Computed values

Cu₆YTl₈LiF₂₄ [Pm3̄, cubic] was studied in r2SCAN, where its shear modulus equals 25 GPa and its E equals 65 GPa. PbPtPdMg [Cmcm, orthorhombic] was studied in PBEsol, where its shear modulus equals 37 GPa and its E equals 100 GPa. AlPd₄ [I4/m, tetragonal] was studied in r2SCAN, where its shear modulus equals 40 GPa and its E equals 112 GPa. Cu₄CoGe [P2₁/m, monoclinic] was studied in r2SCAN, where its shear modulus equals 48 GPa and its E equals 128 GPa. Cr4ZrN5 [I4/m] was studied in r2SCAN, where its shear modulus equals 165 GPa and its E equals 403 GPa. La₂SiO₄Te [Pbcm, orthorhombic] was studied in r2SCAN+rVV10, where its shear modulus equals 51 GPa and its E equals 132 GPa. Within r2SCAN+U, praseodymium orthochromite [Pnma, orthorhombic] is found to have a shear modulus of 99 GPa and an E of 253 GPa. iron(III) molybdate [P2₁/c, monoclinic] was studied in r2SCAN+U, where its shear modulus equals 27 GPa and its E equals 56 GPa. AlFe₂B₂ [P4/mbm, tetragonal] was studied in r2SCAN, where its shear modulus equals 173 GPa and its E equals 424 GPa. Experimentally, AlFe2B2 (Cmmm) has a shear modulus of 107.7 GPa (298 K, mechanical resonance) and a Young's modulus of 264.5 GPa (298 K, mechanical resonance). Cr2TiO5 [P-1] was studied in r2SCAN+U, where its shear modulus equals 101 GPa and its E equals 260 GPa. Within r2SCAN+rVV10, CsKIn2F6 [Cm] is found to have a shear modulus of 12 GPa and an E of 33 GPa. Within r2SCAN, Al₃Zn₂Cd₂Cu₃Te₈Se₂ [C2, monoclinic] is found to have a shear modulus of 23 GPa and an E of 60 GPa. Within r2SCAN+rVV10, SmSn2O3Cl [P4/nmm] is found to have a shear modulus of 38 GPa and an E of 92 GPa. BAs [R-3m] was studied in r2SCAN+rVV10, where its shear modulus equals 126 GPa and its E equals 290 GPa. Experiment gives BAs (cubic, F-43m) a shear modulus of 128 GPa and a Young's modulus of 388 GPa (single crystal). Within r2SCAN+U, ZnMo2O4 [C2/c] is found to have a shear modulus of 52 GPa and an E of 139 GPa. Within r2SCAN, NbHf₂C₃ [P3̄m1, trigonal] is found to have a shear modulus of 208 GPa and an E of 496 GPa. zirconium silicon sulfide [P4/nmm, tetragonal] was studied in r2SCAN, where its shear modulus equals 93 GPa and its E equals 226 GPa. Within PBEsol, Ga₂HgPt₆Mg₃ [I4/mmm, tetragonal] is found to have a shear modulus of 65 GPa and an E of 173 GPa. Within r2SCAN+rVV10, LiVO₄H₂ [C2, monoclinic] is found to have a shear modulus of 16 GPa and an E of 42 GPa. Within r2SCAN, La₃Ba₂As₂S₃ [I4/mmm, tetragonal] is found to have a shear modulus of 35 GPa and an E of 88 GPa. MgBiTlLi₂Se₄ [R3m, rhombohedral] was studied in r2SCAN, where its shear modulus equals 11 GPa and its E equals 29 GPa. Within r2SCAN+rVV10, In₄SbTe₃ [I4/mmm, tetragonal] is found to have a shear modulus of 25 GPa and an E of 64 GPa. W₂Ta₂SnZr₁₂O₃₆ [C2, monoclinic] was studied in r2SCAN, where its shear modulus equals 65 GPa and its E equals 167 GPa. LiCuO2 [C2/m] was studied in r2SCAN+U+rVV10, where its shear modulus equals 53 GPa and its E equals 134 GPa. Within r2SCAN+D4, Mo₆HfS₁₄I₄Br₂Cl₆ [C2/m, monoclinic] is found to have a shear modulus of 4 GPa and an E of 12 GPa. Mo₂Zr₂C₃ [C2/m, monoclinic] was studied in r2SCAN, where its shear modulus equals 116 GPa and its E equals 295 GPa. Within r2SCAN, AlZn₂SiPSe₄ [C222, orthorhombic] is found to have a shear modulus of 33 GPa and an E of 83 GPa. Within r2SCAN, NbSe [P-43m] is found to have a shear modulus of 34 GPa and an E of 89 GPa. trigonal dititanium carbide [R3̄m, rhombohedral] was studied in r2SCAN, where its shear modulus equals 69 GPa and its E equals 179 GPa. Within r2SCAN, hafnium titanate [C2/c, monoclinic] is found to have a shear modulus of 54 GPa and an E of 146 GPa. Within r2SCAN, YZrGe2 [Pmn21] is found to have a shear modulus of 55 GPa and an E of 141 GPa. Sn₂OHCl₂F₃ [P1, triclinic] was studied in r2SCAN+rVV10, where its shear modulus equals 16 GPa and its E equals 39 GPa.